Calculated properties

Within DFT (PBEsol), CoTiGe (Pnma, #62) is found to have a cell volume per atom of 13 Å^3/atom.
Within HSEsol, a (10-10) film of Li3YAs2 (about 11 Å thick (on the ordered crystal's own axes), with Ag for the outermost Li) is found to have an ionization potential (IP) of 5.1 eV.
Chlorine at the selenium position (Cl(Se)) (next to 3 K, 2 Sr and 1 Th) in ThSrK2Se4 (P2/m, #10) (1 of 16 replaced) was studied in r2SCAN meta-GGA (remark: doubtful: the moment doesn't fit the electron count, so bands are partly filled on this k-mesh), where its total spin magnetic moment of the cell equals 0.833 μB and its maximum site-projected spin moment equals 0.087 μB.
A neutral tantalum monovacancy (V(Ta)) (next to 8 W) in RuW3Ta4 (Pmmm, #47) (vs. pure elements, 32 atoms/cell) was studied in r2SCAN meta-GGA, where its E_form equals 5.5 eV.
In experiments on Si (diamond cubic, Fd-3m), the band gap is 1.17 eV (0 K, literature experimental gap versus temperature). Within DD-r2SCANH, elemental silicon (C2/m, #12) is found to have a calculated widest band gap in the vicinity of the Fermi level of 0.783 eV and a calculated occupied-unoccupied gap of 0.783 eV.
Within r2SCAN meta-GGA, Ir4Mo11Cd (I41/amd, #141) (far configuration) (remark: doubtful) is found to have an energy change ΔE on forming the pair from isolated defects of 0.810 eV.
Within HSE06 hybrid DFT, AlRbSe2 (C2/c, #15) is found to have a ρ_calc of 3.423 g/cc, an average nearest-neighbour interatomic distance of 2.701 Å, an a of 7.914 Å, a lattice parameter b of 12.11 Å, a c lattice constant of 6.029 Å and a conventional unit cell angle β of 114.8 °.
A neutral ruthenium-on-gallium antisite (Ru(Ga)) (next to 3 Ru and 6 Sc) in GaRuSc (P-62m, #189) (periodic cell with 27 atoms) was studied in DFT (PBEsol), where its density of electronic states g(E) within roughly 0.4 eV on either side of the Fermi level equals 0.602 states/eV per atom.